Simulation summary

1. LiFeO2 [Fd-3m]: r²SCAN+U shear modulus 84 GPa, E 210 GPa
2. NaCaSiTe3 (11-1) [C2/m]: DFT-r2SCAN E_surf 0.4 J/m^2
3. Hf2Te [C2/m]: DFT-r2SCAN calculated density 10.18 g/cm³, signed distance to the hull of all other phases (positive above) 26 meV atom⁻¹, atomisation energy per atom 5.55 eV per atom, density of states at the Fermi level 0.59 per eV per atom
4. BaMo(PO4)2 [C2/m]: r²SCAN+U calculated density 4.13 g/cm³, signed distance to the hull of all other phases (positive above) -19 meV atom⁻¹
5. Pd3AsSe2S3 (100) [P212121]: DFT-r2SCAN (remark: on (100), with the saddle 0.56 eV below the gas) dissociative adsorption barrier of gas-phase H2S (r2SCAN) 0.00 eV
6. HfTa2ZnC2 [P63/mmc]: DFT-r2SCAN compression modulus 197 GPa
7. Mg4Cd10SnTe16 [I-42m]: r²SCAN+rVV10 computed band gap 0.8 eV
8. Co3Si4O10Cl2 [C2/m], scheme: MBD-FI, parts: layers: HSE06 without dispersion (on r²SCAN+U+rVV10's structures) HSE06 exfoliation energy without dispersion correction -3.1 meV/Å^2
9. MgTe2 [Pnnm]: r²SCAN+rVV10 calculated density 5.15 g/cm³, signed distance to the hull of all other phases (positive above) 45 meV atom⁻¹, atomisation energy per atom 2.93 eV per atom
10. Gd2Cr3O12 [C2/c]: DFT-r2SCAN (remark: the magnetic order is undecided) net magnetization 0.0 μB per atom
11. ordered TiGa0.5Al0.5 (102) [P4/mmm]: DFT-r2SCAN E_surf 1.8 J/m^2
12. LiTaO3 [Pnna]: DFT-r2SCAN formation energy per atom -2.9 eV per atom; vs observed: LiTaO3 (rhombohedral, R3c): formation enthalpy -1416 kJ/mol, or -2.935 eV/atom (powder, 298 K, oxide melt solution calorimetry with thermochemical cycle)
13. Cd4Ge3SiP8 [P-4]: DFT-r2SCAN shear modulus 40 GPa, E 101 GPa
14. Cu2ZnTiS4 [I-4]: DFT-HSE06 net magnetization 0.0 μB per atom
15. LiOH [P4/nmm]: r²SCAN+D4 calculated density 1.54 g/cm³, signed distance to the hull of all other phases (positive above) 5 meV atom⁻¹; vs observed: density 1.4 g/cm³
16. SiS2 [C2/c]: r²SCAN+rVV10, without spin-orbit coupling, over all directions average electron effective mass 0.78 m_e